DFT results

crystal	space group	system	theory	remark	result	experiment
high-pressure clinoenstatite (MgO3Si)	C2/c, #15	(100) plane strained biaxially by -1%	revTPSS	-	onset of strong absorption (10 per μm) 6.602 eV; reflectance at 589 nm 7.076 %; refractive index at 589 nm 1.725; extinction coefficient at 589 nm 0.000; refractive index at 193 nm 2.005; extinction coefficient at 193 nm 0.122	unstrained MgO3Si (phase not stated): refractive index = 1.65 (at 589 nm)
L12 NbRu3	-	+1.2% [110] uniaxial strain	WC	-	calculated band gap 0.0 eV	unstrained NbRu3 (phase not stated): band gap = 0 eV (a metal, no gap)
orthorhombic Al3Zr2	Fdd2, #43	(001) plane strained biaxially by -1%	LDA	-	density of states within about 0.2 eV of the Fermi level 0.581 states/eV per atom	-
monoclinic HfPtS8Zr2	P2/m, #10	in the HfZr2PtSe8 lattice	HSE06+D3(BJ)	-	calculated smallest direct gap 2.175 eV	-
A15 Cr3Rh	Pm-3n, #223	(001) plane strained biaxially by -0.5%	GGA-PBEsol	-	calculated band gap 0.0 eV	unstrained Cr3Rh (A15, Pm-3n): band gap = 0 eV (a metal, no gap)
rhombohedral At2HLa	R3m, #160	in the LaFAt2 lattice	r2SCAN+D3(BJ)	-	calculated smallest direct gap 3.105 eV	-
tetragonal Bi2NbSi2Zr	P4mm, #99	+2.4% [001] uniaxial strain	r²SCAN	-	volume 21 Å³ per atom	-
VGeO4	Cmmm	-	PET-OMat-S (machine-learned potential)	-	volume 10 Å³ per atom	-
trigonal HfPtSe6Sn	P3m1, #156	-	r2SCAN+D3(BJ)	-	lattice constant a 3.757 Å; lattice constant c 17.86 Å; density 7.344 g/cm³; mean distance to the nearest neighbour 2.626 Å	-
tetragonal Al2Au5Ca2	P4/mmm, #123	(100) plane strained biaxially by +0.5%	SevenNet-l3i5 (machine-learned potential)	-	volume 21 Å³ per atom	-
trigonal MoN3TiV	P3m1, #156	-	MACE-MPA-0 (machine-learned potential)	-	elastic constant C44 132.6 GPa; Poisson's ratio (Hill average) 0.320; longitudinal speed of sound in a polycrystal 7.598 km/s; transverse speed of sound in a polycrystal 3.910 km/s; elastic Debye temperature 614.0 K	-
orthorhombic ordered LaCuAl0.5Ga2.5	Amm2, #38	-1.2% [001] uniaxial strain	HISS+SOC	-	density of states within about 0.2 eV of the Fermi level 0.296 states/eV per atom	-
Pb2CdSnTe4	Cccm	+1.6% uniaxial strain along [100], other dimensions held	PET-OMat-S (machine-learned potential)	-	energy relative to the unstrained cell 1.619 meV/atom; uniaxial stress, positive in tension 0.957 GPa	-
monoclinic C28H20N2O4	C2/c, #15	-	r2SCAN+D3(BJ)	-	volume 9 Å³ per atom	volume = 9.51 Å³/atom (123 K, diffraction)
Nb2MoWSe8	Pm	-2% biaxial strain in the (001) plane	rev-vdW-DF2	-	density of states within about 0.4 eV of the Fermi level 0.451 states/eV per atom; energy relative to the unstrained cell 11.05 meV/atom; mean in-plane stress, positive in tension -4.187 GPa	-
LaRhGa4Si2	P4/mmm	-	GGA-PBEsol	-	formation energy -0.5 eV per atom	-
UAsTe	P4/nmm	-	GGA-PBEsol	without LO-TO splitting	highest zone-center phonon frequency 193 cm⁻¹	-
trigonal C3MoNbSi	P3m1, #156	P3m1 ordering, 21% unlike pairs	TM	doubtful: it includes the strain energy of another functional's geometry	formation energy 0.2 eV per atom	-
rhombohedral N3O6TlZn	R3, #146	in the CdTlN3O6 lattice	mTASK	doubtful	hole mass (harmonic mean over directions) 1.679 m_e	-
rhombohedral S12WY6	R-3, #148	-	LDA	-	mean electron effective mass 0.71 electron masses	-
BaAlInPo4	P422	-	HSE	doubtful: it includes the strain energy of another functional's geometry	energy relative to the I222 order 2.318 meV/atom	-
orthorhombic AgCu2	Cmcm, #63	-	GGA-PBEsol	-	volume 13 Å³ per atom	-
monoclinic AgF6S16Sb	C2/c, #15	pressure: 1 GPa	LDA	-	volume 19 Å³ per atom	AgF6S16Sb (C2/c) at ambient pressure: volume = 21.92 Å³/atom (diffraction)
Li8Cu	I4/mmm	-2% biaxial strain in the (100) plane	PET-OMat-S (machine-learned potential)	-	energy relative to the unstrained cell 1.530 meV/atom; mean in-plane stress, positive in tension -0.702 GPa	-